[r²SCAN] SnSi3 in Pmmn: volume = 23.4 Å³ per atom
[GAM] Al4NPAs2 in Pmm2: volume = 19.1 Å³ per atom
[PET-MAD-S 1.6 (machine-learned potential)] PoY in Fm-3m: volume = 31.7 Å³ per atom [experimental value: volume = 30.53 Å³/atom (diffraction)]
[rVV10] AuCl2 in Cmce: volume = 25.6 Å³ per atom [experimental value: AuCl2 (P-1): volume = 25.38 Å³/atom (diffraction)]
[PET-OMAD-S (machine-learned potential)] AsP5Sr3Tl6 in Cm: volume = 27.5 Å³ per atom
[LDA] CrRh2 in Cmcm: volume = 12.5 Å³ per atom
[PET-MAD-S 1.6 (machine-learned potential)] Cd2P3Pb2Sb in C2: volume = 29.1 Å³ per atom
[BLYP] NbO6SnTa in Cm: volume = 15.5 Å³ per atom
[GGA-PBEsol] CCr2La2Si2 in I4/mmm: volume = 17.8 Å³ per atom
[r2SCAN+SOC] NbTa in R-3m: volume = 18.5 Å³ per atom
[GGA-PBEsol] LuNaSe2 in R-3m: volume = 24.0 Å³ per atom
[r²SCAN] Zr3TiV6Ir2 in R3m: volume = 16.1 Å³ per atom
[GGA-PBEsol] BaMg5Ni2 in C2/m: volume = 21.9 Å³ per atom
[r2SCAN+rVV10] AgC2Na in P4/mmm: volume = 17.9 Å³ per atom
[GGA-PBEsol] B2CoNi in Pmc2_1: volume = 7.7 Å³ per atom
[PET-OMAD-S+D3(BJ) (machine-learned potential)] Br4I2KRbTe in Cm: volume = 33.7 Å³ per atom
[HSE] BaPo2Sr in P4/mmm: volume = 43.3 Å³ per atom
[HSE] Co2WSiGe in Cmcm: volume = 12.5 Å³ per atom
[GGA-PBEsol] CSi3 in P-6m2: volume = 14.9 Å³ per atom
[PET-OMAD-S (machine-learned potential)] GaRhRuTa in I-4m2: volume = 14.5 Å³ per atom
[GGA-PBEsol] Ge2W in I4/mmm: volume = 14.9 Å³ per atom
[r²SCAN] CoNiTi2 in Amm2: volume = 13.2 Å³ per atom
[GGA-PBEsol] O8TaTiZr2 in C222: volume = 13.3 Å³ per atom
[GGA-PBEsol] BeS4Zn3 in P-43m: volume = 17.9 Å³ per atom
[PET-MAD-S 1.6 (machine-learned potential)] PdSr in C2/m: volume = 33.9 Å³ per atom
[r2SCAN+SOC] Nb2W5 in R-3m: volume = 16.4 Å³ per atom
[rVV10] Mo2S3Te in C2/m: volume = 20.7 Å³ per atom
[r2SCAN+SOC] Al2Au2Sc3Zn2 in Cm: volume = 17.9 Å³ per atom
[GAM] AgAl in Pm-3m: volume = 17.0 Å³ per atom [experimental value: AgAl (R-3m): volume = 17.18 Å³/atom (diffraction)]
[OFR2] CaIr3RhSr in R3m: volume = 18.1 Å³ per atom
[r²SCAN] HfCoAl2 in Cmcm: volume = 15.3 Å³ per atom
[LDA] FeRu2Sc3Si3 in Amm2: volume = 14.4 Å³ per atom